DFT results

Within DFT-LDA, a two-dimensional structure of MnS<sub>6</sub>F<sub>2</sub> in #12 (1L nanosheet) (remark: not the ground state) is found to have a net moment of 0.56 μB per atom.

Within SCAN+rVV10, substitutional Al on the Zn site in LiZn<sub>2</sub>GaS<sub>4</sub> in #121 (1/8 substitution) (remark: doubtful: it includes the strain energy of another functional's geometry) is found to have a substitution energy of 1.23 eV.

Within DFT (PBEsol), VMnFeAl in #216 is found to have a lattice constant a of 5.686 Å.

Within DFT (PBEsol), a (100) slab of BaSrCa<sub>2</sub>Sb<sub>2</sub>O in #107 (film 9.6 angstroms in thickness) is found to have a surface energy of 0.86 J/m².

Substitutional Ge on the Al site in AgAlSe<sub>2</sub>O<sub>8</sub> in #12 (1/4 substitution) was studied in r2SCAN meta-GGA, where its substitution energy equals 6.01 eV.

Within DFT (PBEsol), Mg<sub>4</sub>Pt<sub>4</sub>ZnIn<sub>3</sub> in #215 is found to have a density of states within about 0.4 eV of the Fermi level of 0.417 states/eV per atom and a highest zone-centre vibration of the computed cell of 257.8 cm⁻¹.

AlN (aluminum nitride) in #136 was studied in AM05, where its computed smallest direct gap equals 3.999 eV. In experiments on AlN (F-43m), the smallest direct gap is 5.93 eV (film, spectroscopic ellipsometry).

chalcopyrite CdGeAs2 in I-42d was studied in r2SCAN meta-GGA, where its shear modulus (Hill average) equals 30.86 GPa, its Young's modulus (Hill average) equals 79.29 GPa, its elastic constant C11 equals 92.42 GPa, its elastic constant C12 equals 46.09 GPa, its elastic constant C13 equals 48.72 GPa and its elastic constant C33 equals 81.23 GPa. Measurements on it find a shear modulus of 28 GPa, a Young's modulus of 76.2 GPa, a C11 of 94.5 GPa (chalcopyrite, single crystal, 290 K, ultrasonic wave velocity), a C12 of 60.5 GPa (single crystal), a C13 of 59.7 GPa (chalcopyrite, single crystal, 290 K, ultrasonic wave velocity) and a C33 of 83.4 GPa (tetragonal, single crystal, 298 K).

Within DFT-LDA, ordered KI<sub>0.75</sub>Cl<sub>0.25</sub> in #221 is found to have an energy of formation of -1.81 eV per atom.

InSiTe3 in P-31m was studied in vdW-DF3-opt1, where its energy of formation equals -0.20 eV per atom.

A (11-20) slab of ScZrPSe in #160 (film 9.2 angstroms in thickness) was studied in r2SCAN meta-GGA, where its surface energy equals 1.40 J/m².

P substituting for S (site 5 of 6) in WVS3Te in P3m1 (1 in 18) was studied in r2SCAN meta-GGA (remark: doubtful: it includes the strain energy of another functional's geometry), where its substitution energy equals 1.15 eV.

ZrCoHg in P-62m was studied in DFT-LDA (remark: doubtful), where its net moment equals 0.00 μB per atom.

TiNb<sub>3</sub>Al<sub>12</sub> in #229 was studied in DFT (PBEsol), where its volume equals 15.6 Å³ per atom.

A (11-20) slab of Zr<sub>4</sub>AuGaN<sub>2</sub> in #187 (film 4.9 angstroms in thickness) was studied in r2SCAN meta-GGA, where its mean distance to the nearest neighbour equals 2.307 Å, its distance between the film's outermost nuclei equals 3.730 Å and its shortest distance between two atoms equals 2.070 Å.

Substitutional Cl on the N site (site 5 of 7) in Hf<sub>3</sub>Zr<sub>3</sub>NbN<sub>7</sub> in #8 (1/21 substitution) was studied in DFT (PBEsol) (remark: doubtful: two programs disagree under PBEsol), where its substitution energy equals 4.62 eV.

Within rev-vdW-DF2, LaPdHg in P-62m is found to have a density of states within about 0.2 eV of the Fermi level of 0.672 states/eV per atom.

A neutral Br-site vacancy (next to 2 Ge and 1 Pb) in a sheet of PbGe<sub>2</sub>Br<sub>6</sub> (supercell of 27 atoms) was studied in DFT (PBEsol), where its ionization potential equals 4.78 eV.

Within PET-OMat-S (machine-learned potential), a neutral Bi vacancy (site 2 of 2) in Rb3KNa2Bi2 in P3m1 (32-atom cell, from the pure elements) is found to have a defect formation energy of 2.06 eV.

Within r2SCAN meta-GGA, substitutional W on the Ti site in TiCuAl<sub>6</sub> in #123 (1/4 substitution) is found to have a density of states within about 0.4 eV of the Fermi level of 0.491 states/eV per atom.

A (100) slab of SrO<sub>2</sub> (strontium peroxide) in #63 (film 5.2 angstroms in thickness) was studied in HSE12, where its computed band gap equals 4.35 eV.

Substitutional Ru on the Rh site in MgRh<sub>2</sub>NiC in #123 (1/12 substitution) was studied in HSE06 hybrid DFT, where its substitution energy equals 0.94 eV.

A (010) slab of Ge<sub>3</sub>C in #44 (film 11.8 angstroms in thickness) was studied in r2SCAN meta-GGA, where its work function equals 4.72 eV.

Within HISS, substitutional I on the Te site in La<sub>2</sub>AsTe in #160 (1/13 substitution) is found to have a density of states within about 0.4 eV of the Fermi level of 0.441 states/eV per atom.

P substituting for As (next to 2 Si) in Ba3Si2As4 in C2/c (1 in 16) was studied in PET-OMat-S (machine-learned potential), where its substitution energy equals -0.09 eV.

A neutral Se-site vacancy (site 3 of 3) in TaWSe<sub>3</sub>Te in #187 (supercell of 36 atoms) was studied in TM, where its density of states within about 0.4 eV of the Fermi level equals 0.479 states/eV per atom.

Within N12, substitutional Co on the Al site in delafossite cuprous aluminate in #166 (1/16 substitution) (remark: doubtful: it includes the strain energy of another functional's geometry) is found to have a substitution energy of 4.67 eV.

Within HSE06 hybrid DFT, a neutral interstitial C atom in TaP (tantalum phosphide) in #109 (supercell of 36 atoms, under tantalum-rich conditions) (remark: doubtful: it includes the strain energy of another functional's geometry) is found to have a defect formation energy of 3.65 eV.

A (100) slab of TlInF<sub>3</sub> in #139 (film 4.3 angstroms in thickness) was studied in vdW-DF2, where its ionization potential equals 6.55 eV.

Within optB88-vdW, bcc tantalum is found to have a volume of 18.2 Å³ per atom. In experiments on it, the volume is 18.06 Å³/atom (diffraction).

A two-dimensional structure of ordered Hf<sub>0.5</sub>Zr<sub>0.25</sub>Ti<sub>0.25</sub>Se<sub>2</sub> in #3 (2-layer-thick film) was studied in r2SCAN+D3(BJ), where its mean distance to the nearest neighbour equals 2.613 Å, its height between the outermost atoms equals 9.332 Å and its mean spacing of the layers equals 6.169 Å.

The (001) surface of PdAu2Al6 in Immm (6.3 Å film) was studied in HSE06 hybrid DFT, where its computed band gap equals 0.00 eV.